First-principles data

Task: estimate the DFT-HSE06 result for the beryllium mercury magnesium telluride BeHgMgTe3 (space group No. 44) (remark: without LO-TO splitting).
Answer: maximum zone-center phonon frequency (no LO-TO splitting) 439 cm^-1

Q: What does OFR2 give for AsOBr (space group No. 129)?
A: The hole effective mass mh* harmonically averaged over directions is 0.692 m0.

Q: What does DFT-r2SCAN give for Ag2Bi2SeSF4 (space group No. 38)?
A: The ω_max(Γ) of the simulation cell is 387.8 cm^-1.

Task: estimate the DFT-PBEsol result for BaCu2SnS2Se2 (space group No. 5).
Answer: theoretical band gap Eg 0.66 eV
In the lab, BaCu2SnS2Se2 (P31) shows a band gap of 1.63 eV.

Task: estimate the DFT-PBEsol result for MgIn2GeN4 (space group I-42m).
Answer: cell volume per atom 13.6 A^3/atom

Task: estimate the r²SCAN+D4 result for the rubidium cesium gallium fluoride RbCsGaF5 (space group No. 47).
Answer: ΔHf -3.06 eV/atom

Task: estimate the PET-OMAD-S (machine-learned potential) result for intermetallic Ba3Mg2ZnCu6 (space group No. 12).
Answer: incompressibility 38 GPa

Q: What does AM05 give for intermetallic In4Sn (space group No. 12) (biaxial ε∥ = -1.5%, (001) plane)?
A: The cell volume per atom is 25.4 A^3/atom.

Task: estimate the DFT-HSE06 result for the vanadium gallium fluoride VGaF6 (space group No. 148) (under biaxial strain of +2.25% in the (0001) plane, other dimensions fixed).
Answer: mean nearest-neighbor separation 1.901 Å, shortest F–X distance (X in the first shell) 1.895 Å and maximum first-shell bond length around fluorine 1.943 Å

Q: What does EAM (force field) give for NiAu (space group P4/nmm) (remark: without LO-TO splitting)?
A: The maximum zone-center phonon frequency (no LO-TO splitting) is 223 cm^-1.

Task: estimate the PET-OMat-S (machine-learned potential) result for intermetallic TiIrPtAu (space group No. 47).
Answer: ΔHf -0.54 eV/atom

Q: What does DFT-r2SCAN give for the magnesium gallium telluride MgGa2Te4 (space group No. 111)?
A: The lowest optical-branch frequency at the BZ center (negative for an imaginary mode) is 57.94 cm^-1.

Q: What does DFT-PBEsol give for intermetallic Ti2Ni2InBi (space group No. 122)?
A: The incompressibility is 126 GPa.

Q: What does DFT (LDA) give for the cesium lanthanum selenide CsLaSe2 (space group No. 164) (at the lattice parameters of CsYSe2)?
A: The theoretical minimum direct energy gap is 1.884 eV.

Task: estimate the DFT-r2SCAN result for the potassium lithium telluride KLiTe (space group No. 62).
Answer: ΔHf -1.24 eV/atom

Q: What does PBE0 give for Cs2CdCl2Br2 (space group I4/mmm)?
A: The theoretical band gap Eg is 4.75 eV.

Task: estimate the PET-MAD-S 1.6 (machine-learned potential) result for intermetallic Mg2In (space group No. 189) (remark: doubtful: it relaxed to a cell whose proportions differ from the given one's by over 8%).
Answer: ΔHf -0.14 eV/atom

Task: estimate the DFT-PBEsol result for the cadmium mercury sulfide Cd5Hg3S8 (space group No. 156) (remark: doubtful: the gap is so narrow that the bands may be inverted).
Answer: electron effective mass 0.05 m0

Task: estimate the DFT-HSE06 result for intermetallic TiRu3 (space group No. 221) (remark: doubtful: it includes the strain energy of another functional's geometry).
Answer: ΔHf -0.23 eV/atom

Task: estimate the DFT-r2SCAN result for Rb2SiH6 (space group No. 225) (at the lattice parameters of Cs2SiH6).
Answer: theoretical band gap Eg 2.33 eV

Q: What does DFT-r2SCAN give for FePO (space group No. 14)?
A: The density of states within about 0.4 eV of the Fermi energy is 0.172 states/eV per atom, the spin polarisation near the Fermi level is -98.10 % and the maximum atom-resolved spin moment is 1.075 Bohr magnetons.

Q: What does AM05 give for Sn2GeSi (space group No. 25) (biaxial ε∥ = -0.75%, (001) plane)?
A: The cell volume per atom is 27.7 A^3/atom.

Q: What does OFR2 give for intermetallic Pt2CuAl (space group No. 139)?
A: The density of states within about 0.2 eV of the Fermi energy is 0.242 states/eV per atom and the mean magnitude of the group velocity on the Fermi surface is 9.524 10⁵ m/s.

Q: What does DFT (LDA) give for geikielite (MgTiO3) (under biaxial strain of +3% in the (11-20) plane, other dimensions fixed)?
A: The strain-induced change in total energy is 21.47 meV per atom and the average in-plane normal stress (+ tensile, − compressive) is 10.72 GPa.

Task: estimate the DFT-PBEsol result for La2Y2O4TeSe (space group No. 38).
Answer: lowest optical-branch frequency at the BZ center (negative for an imaginary mode) 61.63 cm^-1, mean electronic dielectric constant ε∞ 6.749 and directionally averaged long-wavelength refractive index 2.598

Task: estimate the PET-OMat-S (machine-learned potential) result for the magnesium mercury zinc telluride MgHgZn2Te4 (space group No. 156).
Answer: polycrystalline shear modulus in the Voigt-Reuss-Hill approximation 16.13 GPa, VRH-averaged elastic modulus E 42.25 GPa, single-crystal elastic constant C11 59.02 GPa, single-crystal elastic constant C12 29.58 GPa, single-crystal elastic constant C13 20.36 GPa and single-crystal elastic constant C33 74.74 GPa

Q: What does DFT-HSE06 give for Ba2GdTaO6 (space group Fm-3m) (on the lattice of Ba2ScTaO6)?
A: The maximum atom-resolved spin moment is 6.868 Bohr magnetons.

Q: What does DFT (LDA) give for the cesium magnesium hydride Cs2MgH4 (space group No. 139) (uniaxial strain ε = +0.8% along [100])?
A: The cell volume per atom is 17.7 A^3/atom.
Experimentally, unstrained Cs2MgH4 (Pnma) has a volume of 23.59 Å³/atom (diffraction).

Task: estimate the SevenNet-l3i5 (machine-learned potential) result for Ga2Al2As2PSb (space group P2).
Answer: cell volume per atom 24.5 A^3/atom

Task: estimate the rev-vdW-DF2 result for Ba5Se4Te (space group Immm).
Answer: hole effective mass mh* harmonically averaged over directions 0.431 m0

Q: What does DFT-PBEsol give for the titanium manganese germanide TiMn7Ge4 (space group No. 12)?
A: The incompressibility is 167 GPa.

Task: estimate the TASK result for ScSH (space group No. 187).
Answer: theoretical minimum direct energy gap 1.566 eV